First-principles data

Task: estimate the r2SCAN result for CdSiBi2 (I-42d).
Answer: volume per atom 33.6 Å^3/atom

Task: estimate the vdW-DF result for Ca2ScNbO6 (P4/mmm) (at 3 GPa).
Answer: volume per atom 13.2 Å^3/atom

Q: What does PBEsol give for HfSi5Ge6 (P3m1)?
A: The volume per atom is 22.4 Å^3/atom.

Task: estimate the PBEsol result for La2GaAlO6 (P4/mmm).
Answer: volume per atom 11.1 Å^3/atom

Q: What does GFN1-xTB (tight binding) give for HfTi3O8 (C2/m) (-2% biaxial strain in the (100) plane)?
A: The volume per atom is 9.5 Å^3/atom.

Q: What does PET-OMat-S (machine-learned potential) give for elemental sulfur (Pm-3m)?
A: The volume per atom is 17.2 Å^3/atom.
In experiments on S (Fddd), the volume is 25.78 Å³/atom (diffraction).

Task: estimate the SevenNet-0 (machine-learned potential) result for Pb4SnSe5 (I4/mmm) (+1.6% biaxial strain in the (001) plane).
Answer: volume per atom 30.5 Å^3/atom

Q: What does PBEsol give for BaAuInAs2 (P3m1) (ε_[0001] = -3%, uniaxial)?
A: The volume per atom is 26.6 Å^3/atom.

Task: estimate the PET-OMat-S (machine-learned potential) result for ordered HgS0.5Se0.5 (P3m1).
Answer: volume per atom 28.9 Å^3/atom

Q: What does LDA give for ZrPtS4 (P2/m) (-1.5% (100) biaxial strain)?
A: The volume per atom is 18.5 Å^3/atom.

Task: estimate the r2SCAN result for Zr2AlC MAX phase (-3% (0001) biaxial strain).
Answer: volume per atom 16.6 Å^3/atom

Q: What does PBEsol give for rock-salt germanium(II) sulfide (Fm-3m)?
A: The volume per atom is 18.9 Å^3/atom.
In the lab, GeS (Pnma) shows a volume of 20.54 Å³/atom (diffraction).

Task: estimate the PW91 result for ordered Ta0.5Nb0.5P (Imm2).
Answer: volume per atom 16.0 Å^3/atom

Task: estimate the PBEsol result for Ba2ZrTiO6 (P4/mmm) (+1% uniaxial strain along [001]).
Answer: volume per atom 13.8 Å^3/atom

Q: What does PET-MAD-S 1.6 (machine-learned potential) give for NaY2CuS4 (Cmcm)?
A: The volume per atom is 21.7 Å^3/atom.

Task: estimate the PBEsol result for 4H-zinc monosulfide (P6_3mc) (initialized in form 2 of P63mc).
Answer: volume per atom 19.2 Å^3/atom
Measurements on it find a volume of 19.81 Å³/atom (4-layer polytype, diffraction).